DFT results

Zn3PbSe3Te in Pmm2, orthorhombic by MN15-L -> calculated Eg^dir 1.425 eV
In3B2P4Sb in R3m, rhombohedral by SCAN+rVV10 -> electronic DOS in a window of about ±0.2 eV centered on the Fermi energy 0.212 states/eV per atom
InMg2SbN4 in Pmn2_1, orthorhombic by SevenNet-0 (machine-learned potential) -> bulk elastic modulus 119 GPa
GeBi2Te4 in R-3m, rhombohedral by HSE06 (remark: doubtful: it includes the strain energy of another functional's geometry) -> heat of formation -0.19 eV/atom; vs observed: formation enthalpy = -149.8 kJ/mol (298 K, EMF)
Bi2WO6 in Aea2, -2.25% uniaxial strain along [010], other dimensions held by r²SCAN (remark: without LO-TO splitting) -> top zone-centre optical mode 996 cm^-1; vs observed: unstrained Bi2WO6 (orthorhombic Aurivillius, Pca21): highest zone-centre phonon = 816 cm⁻¹ (powder, 300 K, Raman)
NOClF4 in I4cm, at 1.5 GPa by r2SCAN+D3(BJ) -> atomic volume 13.2 Å^3/atom
CdAlPS in R3m by r²SCAN -> density 3.738 g/cm³, nearest-neighbor distance averaged over all atoms 2.367 Å, cell parameter a 3.957 Å, c 19.89 Å, mean bond length between the P site and its 4 nearest neighbours 2.421 Å
AuNb in Pmma, orthorhombic by PBEsol -> Debye temperature ΘD from the average sound velocity 281.1 K
Cu2TeBr6 in R-3, rhombohedral, uniaxially strained by -1.2% along [1-100] by r2SCAN+D3(BJ) -> softest optical mode frequency at q = 0 (negative if unstable) 44.09 cm^-1
ReNCl4 in I4, tetragonal by r2SCAN+rVV10 (remark: without LO-TO splitting) -> top zone-centre optical mode 1045 cm^-1
MnCrCaP2 in I-4m2, tetragonal, +3% equibiaxial strain in (100) by r²SCAN -> electronic DOS in a window of about ±0.2 eV centered on the Fermi energy 0.511 states/eV per atom, electron spin polarization in an energy window around EF -24.62 %, largest local spin magnetic moment μ_spin 2.714 μ_B
Ga3Pd2Ca in P6/mmm, hexagonal by BEEF-vdW -> heat of formation -0.61 eV/atom
Tl2SCl4IBr in I4mm by r²SCAN (remark: without LO-TO splitting) -> top zone-centre optical mode 325 cm^-1
PdPt in Pmmn, orthorhombic by vdW-DF-cx -> atomic volume 14.8 Å^3/atom
β-AgMgSb in P4/nmm by WC -> calculated bandgap energy 0.00 eV; vs observed: AgMgSb (I-4c2): band gap = 0.16 eV (estimate from experiment)
BiHgCsF6 in P312, trigonal by HISS -> calculated bandgap energy 5.72 eV
Zn2ZrSc in Fm-3m, cubic by LDA -> electronic DOS in a window of about ±0.2 eV centered on the Fermi energy 0.959 states/eV per atom, average band velocity magnitude at EF 2.479 10⁵ m/s
ordered Ta0.75Nb0.25As in C2, monoclinic by PET-OMat-S (machine-learned potential) -> Voigt–Reuss–Hill shear modulus 91.55 GPa, VRH Young's modulus 233.2 GPa, max. Γ phonon freq. (computed cell) 284.3 cm^-1, mixing energy relative to TaAs and NbAs in the I41md structure 0.647 meV/atom, Poisson's ratio (Voigt–Reuss–Hill average) 0.274, longitudinal acoustic velocity (polycrystalline average) 5.174 km/s
ilmenite-type TiZnO3 in R-3, rhombohedral, +2.4% biaxial strain parallel to (0001), zero out-of-plane strain by SG4 -> softest optical mode frequency at q = 0 (negative if unstable) 115.7 cm^-1, mean clamped-ion dielectric constant 5.917, static refractive index n(0) averaged over directions 2.433, double refraction (ne − no) -0.273
BiLi2KS4 in I-42m, tetragonal by PBEsol -> heat of formation -0.76 eV/atom
ordered AlP0.5Sb0.5 in Cm, monoclinic by SCAN+rVV10 -> heat of formation -0.41 eV/atom
CuK5Sb2 in R-3m, rhombohedral by GW (G0W0 from PBE) -> calculated Eg^dir 1.636 eV
ordered InP0.25As0.5Sb0.25 in P-42m, tetragonal by HSE06 -> calculated Eg^dir 0.294 eV
AgLa5 in P4/mmm, tetragonal, +1% equibiaxial strain in (110) by r2SCAN+rVV10 -> electronic DOS in a window of about ±0.2 eV centered on the Fermi energy 1.335 states/eV per atom, energy difference ΔE with respect to the unstrained lattice 0.971 meV/atom, avg. in-plane stress (+ = tension) 0.380 GPa